Computed values

DFT-r2SCAN gives Cu4In3Sn (Pmm2) (+2.4% [001] uniaxial strain) a longest distance from Sn to its first shell of neighbours of 2.821 Å and a mean transverse strain of -0.785 %.

DFT-r2SCAN predicts that Hg6S5Se (P3m1) has a density of 7.497 g/cm³, a mean distance to the nearest neighbour of 2.576 Å, a lattice constant a of 4.222 Å, a lattice constant c of 20.70 Å and a mean distance from the Hg site to its 4 nearest neighbours of 2.587 Å.

DFT-PBE predicts that ZnCuSn2O6 (Cm) has a net magnetic moment of 0.1 μB per atom.

DFT-PBEsol gives Fe5Ni3 (C222) a density of states within about 0.2 eV of the Fermi level of 0.911 states/eV per atom, a spin polarisation near the Fermi level of -43.20 % and a largest spin moment on one atom of 2.545 μB.

PBE+D3(BJ) gives ZrVS4 (P-3m1) a largest spin moment on one atom of 1.008 μB.

PET-OMat-S (machine-learned potential) gives VNiSi (F-43m) a shear modulus (Hill average) of 72.45 GPa, a Young's modulus (Hill average) of 188.5 GPa, an elastic constant C11 of 237.7 GPa, an elastic constant C12 of 118.1 GPa, an elastic constant C44 of 82.32 GPa and a Poisson's ratio (Hill average) of 0.301.

DFT-r2SCAN predicts that Ag3In4 (Amm2) has a theoretical band gap of 0.0 eV.

WC gives HfNiSi2 (P4/mmm) a density of states within about 0.2 eV of the Fermi level of 0.466 states/eV per atom.

DFT-PBEsol gives ordered Ga0.25In0.75N (P-43m) a volume of 14 Å³ per atom.

DFT-r2SCAN predicts that LaRu3Pb2 (P6/mmm) (P = 6 GPa) has a net magnetic moment of 0.2 μB per atom.

DFT-PBE predicts that TiO2 (P3221) (remark: doubtful) has a hole mass (harmonic mean over directions) of 1.681 m_e. Experiment gives TiO2 (anatase, I41/amd) a hole mass of 0.8 m_e.

PET-OMat-S (machine-learned potential) predicts that gamma-CuTi-type ZrAg has an elastic constant C44 of 68.17 GPa, a Poisson's ratio (Hill average) of 0.302, a longitudinal speed of sound in a polycrystal of 4.417 km/s, a transverse speed of sound in a polycrystal of 2.351 km/s and an elastic Debye temperature of 286.8 K.

r2SCAN+D3(BJ) gives GaAl2Bi3 (P3m1) a volume of 32 Å³ per atom.

MACE-MPA-0 (machine-learned potential) gives chalcopyrite AgInSe2 a volume of 29 Å³ per atom. In the lab, it shows a volume of 27.00 Å³/atom (diffraction).

rev-vdW-DF2 predicts that TaWSe3Te (P3m1) (+1% uniaxial strain along [1-100]) has a density of states within about 0.2 eV of the Fermi level of 0.589 states/eV per atom, an energy relative to the unstrained cell of 0.772 meV/atom and a uniaxial stress, positive in tension of 1.288 GPa.

PBEsol+D3 gives a 2D sheet of ordered SbOCl0.5Br0.5 an ionization potential of 6.6 eV.

PBE+D3(BJ) predicts that MgCuPBr (R3m) (in the MgCuPCl lattice) has a theoretical band gap of 0.0 eV.

MACE-MPA-0+D3(BJ) (machine-learned potential) predicts that Sc3In2AlN6 (C2/m) (-2.4% (001) biaxial strain, out-of-plane dimension fixed) has an energy relative to the unstrained cell of 21.38 meV/atom and a mean in-plane stress, positive in tension of -13.63 GPa.

DFT-PBEsol gives In2GaN3 (Imm2) a lowest optical phonon at the zone centre (negative if imaginary) of 104.5 cm⁻¹.

DFT (LDA) predicts that RhCuAl4 (P4/mmm) (P = 2.5 GPa) has a density of states within about 0.2 eV of the Fermi level of 0.462 states/eV per atom.

CHGNet 0.3.0+D3(BJ) (machine-learned potential) predicts that Sb2Te3 (R-3m) (biaxially strained by +2% in the (0001) plane) has a volume of 32 Å³ per atom. As measured, unstrained Sb2Te3 (R-3m) has a volume of 31.24 Å³/atom (diffraction).

PBE+D3(BJ) predicts that Sn3GeTe8 (P2/m) has a formation energy of -0.1 eV per atom.

DFT-PBE gives zinc-blende BeS (F-43m) a static dielectric constant of 7.

DFT-PBEsol gives In2GaAlO6 (R3) (remark: without LO-TO splitting) a highest zone-center phonon frequency of 646 cm⁻¹.

DFT (LDA) predicts that cubic LaAlO3 has a lattice constant a of 3.744 Å, a density of 6.765 g/cm³, a mean distance to the nearest neighbour of 2.027 Å, a shortest distance from La to its first shell of neighbours of 2.648 Å and a longest distance from La to its first shell of neighbours of 2.648 Å. In experiments on it, a = 3.812 Å (diffraction). In experiments on LaAlO3 (perovskite, R-3c), the density is 6.532 g/cm³ (from unit-cell volume).

DFT-PBEsol gives TlBPAs (R3m) (biaxially strained by -3% in the (11-20) plane) a density of states at the Fermi level of 0.117 states/eV per atom, an energy relative to the unstrained cell of 16.72 meV/atom and a mean in-plane stress, positive in tension of -4.714 GPa.

DFT-PBEsol predicts that ScInN2 (R-3m) (-1% biaxial strain in the (0001) plane) (remark: without LO-TO splitting) has a highest zone-center phonon frequency of 621 cm⁻¹.

DFT-r2SCAN predicts that Cs4Rb2V2O7 (P21/c) has a net magnetic moment of 0.0 μB per atom.

DFT-PBE predicts that Cs2YAgF6 (Fm-3m) has a theoretical band gap of 3.4 eV.

DFT-PBEsol predicts that ordered Rb0.5Li0.5F (C2/c) (+2.4% axial strain along [100] at fixed cross-section) has a mean electron effective mass of 0.54 electron masses.

DFT-PBEsol predicts that B12GeC2 (Cm) (-1.2% [001] uniaxial strain) has a longest distance from Ge to its first shell of neighbours of 2.107 Å and a mean transverse strain of 0.291 %.

DFT-PBEsol gives ordered LiTa0.5Nb0.5O3 (R3) a lattice constant a of 5.138 Å, a lattice constant c of 13.79 Å, a density of 6.062 g/cm³, a mean distance to the nearest neighbour of 1.932 Å, a shortest distance from Ta to its first shell of neighbours of 1.908 Å and a longest distance from Ta to its first shell of neighbours of 2.080 Å.